First-principles data

Calculations on GeSi₂N₄ (Pm) (uniaxial strain ∥ [010]: -1.5%) with r2SCAN meta-GGA yield a calculated E_g of 4.38 eV. Calculations on columbium (Im3̄m) (under 3 GPa pressure) with WC yield an average DOS within approximately ±0.2 eV of the Fermi level of 1.455 states/eV per atom and a ⟨v_F⟩ of 5.845 10⁵ m/s. With PET-MAD-S 1.6+D3(BJ) (machine-learned potential), we obtain for MgZnSe₂ (P3m1) (P3m1 chemical order, 25% hetero-pairs) an energy measured from that of the P3m1 ordering with an unlike-pair fraction of 38% of -2.271 meV per atom. In the lab, unstrained ZnS (F-43m) shows a highest zone-centre phonon of 277.5 cm⁻¹ (16 K, Raman scattering). With DFT (PBEsol), we obtain for zinc-blende ZnS (F-43m) (-0.5% biaxial strain in the (001) plane) (remark: without LO-TO splitting) an ω_max(Γ) of 285 cm^-1. With AM05, we obtain for HfW₂MoO₈ (P2/m) a formation energy per atom of -2.24 eV atom⁻¹. With PBE0, we obtain for rock-salt MgS (Fm-3m) a calculated min. direct gap of 5.632 eV. Calculations on V₂B₃ (Cmcm) (+4.5% shear, axes [001] and [010]) with DFT (PBE) yield an average DOS within approximately ±0.2 eV of the Fermi level of 0.405 states/eV per atom, a strain energy per atom of 13.16 meV per atom and a τ of 11.22 GPa. With DFT-LDA, we obtain for Ti₈C₅ (R3̄m) a V/N of 11.8 Å^3/atom. Calculations on Mn2Sb2O5 (P-3m1) (at 3 GPa) with optB88-vdW (remark: doubtful: the average over energy may be far from the value at the Fermi level itself, and can even change the other way) yield an average DOS within approximately ±0.2 eV of the Fermi level of 0.112 states/eV per atom and a spin polarization P close to the Fermi level of 68.24 %. Calculations on Ca₂CdNiO₆ (P4/mmm) (fixed Ca₂MnNiO₆ cell) with DFT (PBEsol) yield an average DOS within approximately ±0.2 eV of the Fermi level of 0.650 states/eV per atom, a spin polarization P close to the Fermi level of -54.21 % and a highest spin moment of any atom of 0.272 μB. Calculations on SrCoOSe (Cmcm) with SevenNet-l3i5 (machine-learned potential) yield a lowest Γ-point phonon frequency excluding acoustic modes (imaginary reported as negative) of -57.15 cm^-1. Calculations on InGaAl₃P₅ (Imm2) (biaxial ε_∥ = -2.4%, (010) plane) with DFT (PBEsol) yield an electron effective mass of 0.37 m0.